crystal, space group, case, theory, average volume per atom [Å3/atom], measured
ScAg4, I4/m, at 2 GPa, DFT (PBEsol), 17, ScAg4 (I4/m) at ambient pressure: volume 17.58 Å³/atom (diffraction)